formula & space group & case & experimental value & theory & volume [Å³/atom] \\
\hline
tetragonal Ni2HfSi2 & I4/mmm, No. 139 & at p = 15 GPa & - & HSE06 & 12.5 \\
tetragonal Al4Co6VMn & I4/mmm, No. 139 & - & - & PET-OMat-S (machine-learned potential) & 11.7 \\
wurtzite boron monophosphide & P6_3mc, No. 186 & under uniaxial strain of +1.6% in the [11-20] direction & unstrained BP (F-43m): volume 11.77 Å³/atom (diffraction) & r²SCAN & 11.8 \\
tetragonal dirubidium telluride & P4/nmm, No. 129 & - & - & PET-OMAD-S (machine-learned potential) & 45.8 \\
hexagonal AuBaO2 & P6_3/mmc, No. 194 & - & - & HISS & 23.0 \\
orthorhombic NbHfN2 & Pmm2, No. 25 & - & - & PBEsol & 11.2 \\
orthorhombic Al5Ga2Ag & Fmmm, No. 69 & - & - & r²SCAN & 16.4 \\
trigonal Ti3Se4Te2 & P3m1, No. 156 & - & - & optB88-vdW & 24.0 \\
KGaSnS4 & I-4 & -0.75% biaxial strain in the (001) plane & - & LDA & 26.1 \\
orthorhombic BiCdP & I2_12_12_1, No. 24 & - & - & LDA & 25.4 \\
tetragonal Al2ZnW & I4/mmm, No. 139 & - & - & MACE-MPA-0 (machine-learned potential) & 14.3 \\
GaAl4As4Sb & I-4m2 & - & - & PET-OMat-S (machine-learned potential) & 24.9 \\
beta1-AlCu3 & - & - & - & PET-OMAD-S (machine-learned potential) & 12.0 \\
rhombohedral Zn7SeTe6 & R3m, No. 160 & - & - & PET-OMAD-S (machine-learned potential) & 27.2 \\
orthorhombic chromium monoboride & Pnma, No. 62 & - & CrB (Cmcm): volume 8.50 Å³/atom (diffraction) & PBEsol & 8.2 \\
AgPN2 & I-42d & - & - & r2SCAN+rVV10 & 10.9 \\